Computed values

1. Th2Ir2O7 [Fd-3m]: r²SCAN volume 13 Å³ per atom
2. Ba2GaTaO6 [#225]: PBE0 volume 13 Å³ per atom
3. CaHf3N4 [P63/mmc]: r²SCAN volume 12 Å³ per atom
4. Zn3V5O15 [#2]: r2SCAN+U volume 13 Å³ per atom
5. Be8BCl3F16 [Pmm2]: r²SCAN volume 19 Å³ per atom
6. Zr3TaC4 [#221]: DFT-LDA volume 12 Å³ per atom
7. magnesium pyroarsenate [#14]: r²SCAN volume 12 Å³ per atom [measured: Mg2As2O7 (C2/m): volume = 11.77 Å³/atom (diffraction)]
8. dimanganese boride [#164]: r²SCAN volume 11 Å³ per atom [measured: Mn2B (I4/mcm): volume = 9.29 Å³/atom (diffraction)]
9. Sc2InGa2 [#127]: r²SCAN volume 20 Å³ per atom
10. Al6ON5Cl [Cc]: r2SCAN+rVV10 volume 12 Å³ per atom
11. KC2HO2N10·H2O [#14]: r²SCAN volume 12 Å³ per atom [measured: volume = 11.70 Å³/atom (170 K, diffraction)]
12. Ag3Al5S9 [P1]: r2SCAN+rVV10 volume 21 Å³ per atom
13. Bi2MgTe4 [C2/m]: r2SCANh volume 34 Å³ per atom
14. NaSr3AlSb2Se2 [#10]: r²SCAN volume 31 Å³ per atom
15. LaCrO3 [Pnma]: r2SCAN+U volume 12 Å³ per atom [measured: volume = 11.71 Å³/atom (298 K, diffraction)]
16. RbKBa3Hf2O5ClF5 [#129]: r2SCAN+rVV10 volume 18 Å³ per atom
17. W17InAs2 [#123]: r²SCAN volume 17 Å³ per atom
18. Ga8Ge [#69]: r2SCAN+rVV10 volume 18 Å³ per atom
19. Ni10Co5O16 [R-3m]: r2SCAN+U volume 9 Å³ per atom
20. barium tantalum oxynitride [#63]: r2SCAN+rVV10 volume 15 Å³ per atom
21. ordered In0.5Ga0.5Sb [#26]: r2SCAN+rVV10 volume 31 Å³ per atom
22. Ti4NbN5 [#166]: r²SCAN volume 10 Å³ per atom
23. W4Al [I4/m]: revTPSS volume 15 Å³ per atom
24. Er2Pd6Be [#225]: r²SCAN volume 16 Å³ per atom
25. Sc8Mg4Hf4As15Te [P4mm]: r²SCAN volume 21 Å³ per atom
26. Y2FeOs3Si4 [#115]: r²SCAN volume 16 Å³ per atom
27. Fe5Ni6Ga [#164]: r²SCAN volume 11 Å³ per atom
28. PdIn [#198]: r²SCAN volume 18 Å³ per atom
29. Ca3Lu2O6 [#164]: r²SCAN volume 13 Å³ per atom
30. MnFeOsIr [#11]: r²SCAN volume 13 Å³ per atom
31. Ca2Mg3AgAs4 [#164]: r²SCAN volume 23 Å³ per atom
32. CaFe2O4-type magnesium aluminum oxide: r²SCAN volume 9 Å³ per atom [measured: MgAl2O4 (Fd-3m): volume = 9.45 Å³/atom (diffraction)]